PET-MAD-S 1.6 (machine-learned potential) gives BaSrH4 (P4/mmm) an arithmetic mean of the Voigt and Reuss shear moduli of 28.39 GPa, a Hill Young's modulus EH of 65.15 GPa, a second-order elastic constant C11 of 68.71 GPa, a second-order elastic constant C12 of 5.86 GPa, a second-order elastic constant C13 of 15.62 GPa and a second-order elastic constant C33 of 66.06 GPa.
PET-OMat-S (machine-learned potential) gives ordered In0.5Al0.5Y2N3 (P3m1) an arithmetic mean of the Voigt and Reuss shear moduli of 36.97 GPa, a Hill Young's modulus EH of 100.5 GPa, a second-order elastic constant C11 of 171.4 GPa, a second-order elastic constant C12 of 96.89 GPa, a second-order elastic constant C13 of 102.1 GPa and a second-order elastic constant C33 of 134.8 GPa.
PBE predicts that Ca3GeS (Pm-3m) has an arithmetic mean of the Voigt and Reuss shear moduli of 26.77 GPa, a Hill Young's modulus EH of 65.23 GPa, a second-order elastic constant C11 of 103.8 GPa, a second-order elastic constant C12 of 6.04 GPa and a second-order elastic constant C44 of 17.46 GPa.
PBEsol gives BAlNAs (Pmc21) an arithmetic mean of the Voigt and Reuss shear moduli of 67.57 GPa, a Hill Young's modulus EH of 176.2 GPa, a Hill-averaged Poisson ratio of 0.304, a longitudinal sound velocity vl (polycrystalline) of 7.513 km/s, a polycrystalline transverse sound velocity of 3.988 km/s and a Debye characteristic temperature from elastic data of 573.5 K.
PBEsol predicts that CsO3Cl (R3m) has an arithmetic mean of the Voigt and Reuss shear moduli of 8.20 GPa, a Hill Young's modulus EH of 20.85 GPa, a second-order elastic constant C11 of 32.82 GPa, a second-order elastic constant C12 of 12.23 GPa and a second-order elastic constant C13 of 10.16 GPa.
GFN1-xTB (tight binding) gives face-centered cubic rhodium an arithmetic mean of the Voigt and Reuss shear moduli of 85.53 GPa, a Hill Young's modulus EH of 223.6 GPa, a second-order elastic constant C11 of 297.8 GPa, a second-order elastic constant C12 of 141.1 GPa and a second-order elastic constant C44 of 90.70 GPa. As measured, it has a shear modulus of 153 GPa, a Young's modulus of 378 GPa (fcc, 293 K, dynamic), a C11 of 412.6 GPa (single crystal, 300 K), a C12 of 194 GPa (single crystal) and a C44 of 184.1 GPa (single crystal, 300 K).
EAM (force field) predicts that Fe2CoNi (P4mm) has an arithmetic mean of the Voigt and Reuss shear moduli of 46.06 GPa, a Hill Young's modulus EH of 124.6 GPa, a second-order elastic constant C11 of 253.0 GPa, a second-order elastic constant C12 of 39.24 GPa, a second-order elastic constant C13 of 128.3 GPa and a second-order elastic constant C33 of 168.2 GPa.
PBE+D3(BJ) gives cubic antiperovskite Sr3NBi an arithmetic mean of the Voigt and Reuss shear moduli of 38.98 GPa, a Hill Young's modulus EH of 90.86 GPa, a second-order elastic constant C11 of 97.77 GPa, a second-order elastic constant C12 of 18.98 GPa, a second-order elastic constant C44 of 38.71 GPa and a Hill-averaged Poisson ratio of 0.165.
r²SCAN predicts that ordered Si0.5Ge0.5 (P3m1) has an arithmetic mean of the Voigt and Reuss shear moduli of 63.22 GPa, a Hill Young's modulus EH of 152.0 GPa, a second-order elastic constant C11 of 180.6 GPa, a second-order elastic constant C12 of 45.84 GPa and a second-order elastic constant C13 of 26.92 GPa.
MACE-MPA-0 (machine-learned potential) gives ordered Al0.5In0.5GaO3 (R3) an arithmetic mean of the Voigt and Reuss shear moduli of 84.93 GPa, a Hill Young's modulus EH of 220.8 GPa, a second-order elastic constant C11 of 334.8 GPa, a second-order elastic constant C12 of 148.6 GPa, a second-order elastic constant C13 of 103.8 GPa and a second-order elastic constant C33 of 284.6 GPa.
PET-OMat-S (machine-learned potential) predicts that RuCo2NiSi8 (C2/m) has an arithmetic mean of the Voigt and Reuss shear moduli of 47.60 GPa, a Hill Young's modulus EH of 129.5 GPa, a Hill-averaged Poisson ratio of 0.361, a longitudinal sound velocity vl (polycrystalline) of 6.538 km/s, a polycrystalline transverse sound velocity of 3.051 km/s and a Debye characteristic temperature from elastic data of 428.6 K.
PBE gives ordered In0.5Ga0.25Al0.25As (Pmm2) an arithmetic mean of the Voigt and Reuss shear moduli of 30.72 GPa, a Hill Young's modulus EH of 77.57 GPa, a Hill-averaged Poisson ratio of 0.263, a HV (empirical estimate) of 4.638 GPa, a longitudinal sound velocity vl (polycrystalline) of 4.409 km/s and a polycrystalline transverse sound velocity of 2.501 km/s.
SevenNet-l3i5 (machine-learned potential) predicts that TiIrNi2Si4 (Pm) has an arithmetic mean of the Voigt and Reuss shear moduli of 50.20 GPa, a Hill Young's modulus EH of 135.8 GPa, a Hill-averaged Poisson ratio of 0.352, a longitudinal sound velocity vl (polycrystalline) of 5.399 km/s, a polycrystalline transverse sound velocity of 2.580 km/s and a Debye characteristic temperature from elastic data of 368.1 K.
SevenNet-l3i5 (machine-learned potential) predicts that ordered Hg0.5Zn0.5O (P3m1) has an arithmetic mean of the Voigt and Reuss shear moduli of 22.28 GPa, a Hill Young's modulus EH of 62.07 GPa, a second-order elastic constant C11 of 114.1 GPa, a second-order elastic constant C12 of 73.80 GPa, a second-order elastic constant C13 of 81.08 GPa and a second-order elastic constant C33 of 200.4 GPa.
r²SCAN+rVV10 predicts that In3GaP4 (P-43m) has an arithmetic mean of the Voigt and Reuss shear moduli of 39.18 GPa, a Hill Young's modulus EH of 100.1 GPa, a second-order elastic constant C11 of 110.1 GPa, a second-order elastic constant C12 of 57.39 GPa and a second-order elastic constant C44 of 51.10 GPa.
MACE-MPA-0 (machine-learned potential) predicts that zinc tin nitride (ZnSnN2) (R-3m) (constrained to the ZnGeN2 lattice) has an arithmetic mean of the Voigt and Reuss shear moduli of 109.8 GPa, a Hill Young's modulus EH of 296.0 GPa, a second-order elastic constant C11 of 531.4 GPa, a second-order elastic constant C12 of 267.8 GPa, a second-order elastic constant C13 of 206.3 GPa and a second-order elastic constant C33 of 493.3 GPa.
PET-OMat-S+D3(BJ) (machine-learned potential) gives ordered Hg0.8Zn0.2S0.4Se0.6 (Imm2) an arithmetic mean of the Voigt and Reuss shear moduli of 15.16 GPa and a Hill Young's modulus EH of 41.47 GPa.
SevenNet-l3i5 (machine-learned potential) predicts that Mg4ZrSiO8 (C2/m) has an arithmetic mean of the Voigt and Reuss shear moduli of 68.14 GPa, a Hill Young's modulus EH of 175.8 GPa, a Hill-averaged Poisson ratio of 0.290, a longitudinal sound velocity vl (polycrystalline) of 7.920 km/s, a polycrystalline transverse sound velocity of 4.306 km/s and a Debye characteristic temperature from elastic data of 640.8 K.
LDA gives In3BP2As2 (Pmm2) an arithmetic mean of the Voigt and Reuss shear moduli of 29.97 GPa, a Hill Young's modulus EH of 79.18 GPa, a Hill-averaged Poisson ratio of 0.321, a HV (empirical estimate) of 4.525 GPa, a longitudinal sound velocity vl (polycrystalline) of 4.619 km/s and a polycrystalline transverse sound velocity of 2.371 km/s.
SevenNet-0+D3(BJ) (machine-learned potential) predicts that YScInN3 (Cmmm) has an arithmetic mean of the Voigt and Reuss shear moduli of 90.44 GPa, a Hill Young's modulus EH of 233.2 GPa, a Γ-point frequency of the computational cell's topmost phonon branch of 548.0 1/cm, an energy relative to the ordered I4mm structure of -11.81 meV atom⁻¹, a Hill-averaged Poisson ratio of 0.289 and a longitudinal sound velocity vl (polycrystalline) of 7.008 km/s.
GFN1-xTB (tight binding) gives InGa2As3 (I-4m2) an arithmetic mean of the Voigt and Reuss shear moduli of 23.01 GPa, a Hill Young's modulus EH of 61.28 GPa, a second-order elastic constant C11 of 95.93 GPa, a second-order elastic constant C12 of 36.38 GPa, a second-order elastic constant C13 of 49.38 GPa and a second-order elastic constant C33 of 83.85 GPa.
MACE-MPA-0 (machine-learned potential) gives wurtzite ZnS (P63mc) an arithmetic mean of the Voigt and Reuss shear moduli of 30.84 GPa, a Hill Young's modulus EH of 80.43 GPa, a second-order elastic constant C11 of 113.4 GPa, a second-order elastic constant C12 of 54.41 GPa, a second-order elastic constant C13 of 37.48 GPa and a second-order elastic constant C33 of 129.9 GPa. Measurements on it find a shear modulus of 33.3 GPa (single crystal), a Young's modulus of 87.3 GPa (single crystal), a C11 of 122 GPa (single crystal, ultrasonic), a C12 of 59 GPa (single crystal, ultrasonic), a C13 of 45 GPa (wurtzite (2H), single crystal, 298 K) and a C33 of 140 GPa (single crystal, ultrasonic).
SevenNet-l3i5 (machine-learned potential) predicts that Ir2ZnC2 (I4/mmm) (remark: doubtful: it relaxed to a cell whose proportions differ from the given one's by over 8%) has an arithmetic mean of the Voigt and Reuss shear moduli of 30.18 GPa, a Hill Young's modulus EH of 86.06 GPa, a second-order elastic constant C11 of 239.8 GPa, a second-order elastic constant C12 of 183.7 GPa, a second-order elastic constant C13 of 162.9 GPa and a second-order elastic constant C33 of 238.9 GPa.
SevenNet-l3i5+D3(BJ) (machine-learned potential) gives Sc5InN6 (P2/m) an arithmetic mean of the Voigt and Reuss shear moduli of 126.5 GPa and a Hill Young's modulus EH of 314.2 GPa.